Simulation summary

hexagonal WMoN2 (space group P63/mmc) by r²SCAN => volume 10.1 Å³/atom
InSb (space group Immm) by GGA-PBE => volume 28.2 Å³/atom; vs expt.: InSb (F-43m): volume 33.98 Å³/atom (diffraction)
tetragonal TaWCo6 (space group P4/mmm) by GGA-PBE => density of states within about 0.2 eV of the Fermi level 0.903 states/eV per atom, spin polarisation near the Fermi level 9.96 %, largest spin moment on one atom 0.251 μB
w-BN (space group P63mc), -3% uniaxial deformation along [0001] by GGA-PBE => volume 5.8 Å³/atom; vs expt.: unstrained BN (F-43m): volume 5.91 Å³/atom (diffraction)
trigonal Tl2LiInCl6 (space group P-3m1) by HSE06@PBE => computed smallest direct gap 4.891 eV
monoclinic TiSiSb2O (space group Cm) by HSE06 => computed band gap 0.00 eV
LuYOsMg (space group F-43m) by GGA-PBEsol => elastic constant C44 32.70 GPa, Poisson's ratio (Hill average) 0.353, longitudinal speed of sound in a polycrystal 3.784 km/s, transverse speed of sound in a polycrystal 1.805 km/s, elastic Debye temperature 220.2 K
BiGa2N3 (space group P3m1) by GGA-PBE => density 7.507 g/cm³, mean distance to the nearest neighbour 2.068 Å, lattice constant a 3.331 Å, lattice constant c 17.98 Å, mean distance from the Bi site to its 4 nearest neighbours 2.370 Å
monoclinic ZrTi3O8 (space group Cm), (100) in-plane biaxial strain of +0.8% by GGA-PBE (remark: doubtful) => mean electron mass 2.34 m_e
WNbS2Se2 (space group P3m1), +1.5% biaxial strain in the (0001) plane by PBE+D3(BJ) => lattice constant a 3.336 Å, lattice constant c 12.29 Å, density 6.995 g/cm³, mean distance to the nearest neighbour 2.488 Å, shortest distance from S to its first shell of neighbours 2.437 Å, longest distance from S to its first shell of neighbours 2.454 Å
rhombohedral Rb2NaCr3F12 (space group R-3m) by PBE+U => computed gap between filled and empty bands at the mesh's k-points, which can be wider than the band gap (0 if under 0.1 eV) 3.16 eV
orthorhombic BiNbTe4 (space group Imma), (010) in-plane biaxial strain of -1% by r²SCAN => energy relative to the unstrained cell 0.994 meV/atom, mean in-plane stress, positive in tension -0.433 GPa
Mg2PCl (space group R3m) by LDA (remark: doubtful: it relaxed to a cell whose proportions differ from the given one's by over 8%) => energy of formation -0.93 eV/atom
rock-salt InN, at 12 gigapascals by GGA-PBEsol => lattice constant a 4.552 Å, density 9.070 g/cm³, mean distance to the nearest neighbour 2.276 Å, shortest distance from N to its first shell of neighbours 2.276 Å, longest distance from N to its first shell of neighbours 2.276 Å, change in volume -5.611 %; vs expt.: InN (P63mc) at ambient pressure: density 6.88 g/cm³
Tl2As2HfS6 (space group P-3) by GGA-PBE (remark: without LO-TO splitting) => top optical phonon 361 cm-1
tetragonal Zr3GeO8 (space group P-4m2) by GGA-PBEsol => energy of formation -2.96 eV/atom
monoclinic Sn4S5Se3 (space group Cm), +1.5% uniaxial deformation along [010] by PET-OMAD-S+D3(BJ) (machine-learned potential) => energy relative to the unstrained cell 1.386 meV/atom, uniaxial stress, positive in tension 1.357 GPa
hexagonal In2PBr (space group P-6m2) by HSE06@PBE => computed smallest direct gap 0.924 eV
tetragonal KLaZr2Se6 (space group P4/mmm), at 3 gigapascals by GGA-PBEsol => change in volume -4.172 %
trigonal NbWC (space group P3m1), +0.5% uniaxial deformation along [11-20] by GGA-PBEsol => mean transverse strain -0.113 %
W2Se3S, sheet by HSE06@PBE => computed smallest direct gap 2.142 eV
wolframite NiWO4, (001) in-plane biaxial strain of -1.5% by PET-OMat-S (machine-learned potential) => volume 11.0 Å³/atom; vs expt.: unstrained NiWO4 (P2/c): volume 10.65 Å³/atom (diffraction)
cubic MgTiO3 (space group Pm-3m) by AM05 => mean electron mass 0.32 m_e
Ga2Al2P3As (space group Pm), +3.6% biaxial strain in the (100) plane, other dimensions held by GGA-PBEsol => mean distance to the nearest neighbour 2.411 Å, shortest distance from Al to its first shell of neighbours 2.415 Å, longest distance from Al to its first shell of neighbours 2.463 Å